Simulation summary

Compound; Space group; Theory; Result; measured
orthorhombic MgCd2Se3; Cmc21, #36; DFT-HSE06; calculated band gap 2.28 eV; -
rhombohedral CdGaPS; R3m, #160; a fit to the RPA's screening (on r2SCAN's bands); inverse screening length 1.24 Å⁻¹; -
monoclinic BaS2; C2/c, #15; rev-vdW-DF2; formation enthalpy -1.55 eV/atom; -
rhombohedral CdAl4As4Se; R3m, #160; HSE06+D3; atomic volume 23.0 Å3/atom; -
tetragonal Mn2Fe5Al; P4/mmm, #123; DFT-r2SCAN; net magnetization 1.36 μB/atom; -
trigonal Mn3Si2Se6; P-31c, #163; Boltzmann equation in r2SCAN; "r2SCAN coherence fraction κ_C/(κ_P + κ_C) at 300 K 15.95 %; mean relative phonon linewidth at 300 K (r2SCAN) 2.6 %"; -
rhombohedral Sc3CrO6; R-3, #148; DFT-r2SCAN; "Λ_50 at 300 K (phonon BTE, r2SCAN) 63.7 nm; four-phonon scattering fraction for heat-carrying modes at 300 K from the Boltzmann transport equation with r2SCAN 2.4 %"; -
orthorhombic CaSnO3; -; r2SCAN+rVV10; compression modulus 170 GPa; bulk modulus 162.6 GPa (single crystal, single-crystal X-ray diffraction under pressure)